Calculated properties

formula & space group & case & functional & result & experiment \\
\hline
tetragonal Ta$_2$S & P4/nmm, No. 129 & - & r2SCAN+rVV10, from the Fermi surface & mean intraband plasma frequency 3.46 eV & - \\
trigonal AlCaLiN$_2$ & P3m1, No. 156 & - & r2SCAN & formation energy -1.12 eV per atom & - \\
BaPd8P & Fm-3m & - & r2SCAN & volume 19.4 Å3/atom & - \\
cubic PtSr$_4$Se$_3$ & Pm-3m, No. 221 & - & derived from perturbation theory for the dielectric response (r2SCAN) & greatest of the three principal refractive indices 2.39; ⟨Z*⟩(Pt) -2.02 e & - \\
monoclinic zirconium trisulfide & P2$_1$/m, No. 11 & - & r2SCAN+rVV10 & theoretical density 3.72 g/cm3; energy relative to competing phases -92 meV atom⁻¹; atomisation energy per atom 5.24 eV per atom & density = 3.66 g/cm³ (monoclinic, 298 K) \\
hexagonal Bi$_2$AgLiNa$_4$ & P-6m2, No. 187 & - & r2SCAN & magnetization M 0.00 Bohr magnetons per atom & - \\
CuHS & Pmn21 & - & r2SCAN+D4, averaged at 300 K & average hole effective mass 0.56 m₀ & - \\
monoclinic MoHf$_2$Li$_{10}$N$_8$ & P2$_1$/m, No. 11 & - & r2SCAN & splitting between the top two valence bands at the VBM 0.04 eV; smallest splitting between the lowest and next conduction bands near the conduction band minimum 0.00 eV; minimum splitting between the top two valence bands near the VBM 0.00 eV; energy separation between the CBM and the opposite-spin conduction band edge 0.00 eV; splitting between the spin-up and spin-down valence band maxima 0.00 eV & - \\
α-MoO3 & Pnma & - & r2SCAN, of the electrons alone, at long wavelengths & birefringence 0.368; optical refractive index 2.250 & refractive index = 2.3 \\
orthorhombic NiLiAs & Pnma, No. 62 & - & r2SCAN, from the optical spectrum & free-carrier plasma energy 4.10 eV & - \\
La2Os2I & P63/mmc & - & r2SCAN+rVV10 & magnetization M 0.04 Bohr magnetons per atom & - \\
rhombohedral Bi$_2$GeTe$_4$ & R-3m, No. 166 & - & rev-vdW-DF2 & formation energy -0.18 eV per atom & formation enthalpy = -0.169 eV/atom \\
orthorhombic Cu$_2$Ti$_2$SiP & Pmc2$_1$, No. 26 & - & anisotropic Eliashberg theory in PBEsol & superconducting critical temperature T$_c$ (anisotropic Migdal–Eliashberg) 0.0 K & - \\
hexagonal yttrium fluorosulfide & P-62m, No. 189 & - & r2SCAN & volume 16.4 Å3/atom & YSF (P63/mmc): volume = 19.75 Å³/atom (diffraction) \\
trigonal Zr$_3$CN$_2$ & P-3m1, No. 164 & wavelength: 800, thickness: 10 & PBEsol & b* 25; CIE 1976 a,b chroma 37; α$_{sol}$ (flat surface) 34 %; T$_{vis}$ (daylight, 10 nm thick film) 72 %; energy width of the hyperbolic regime 0.00 eV; reflectance contrast between polarisations at 800 nm 2 points & - \\
orthorhombic BiSr$_2$AgS$_4$ & Cmmm, No. 65 & - & r2SCAN & formation energy -1.36 eV per atom & - \\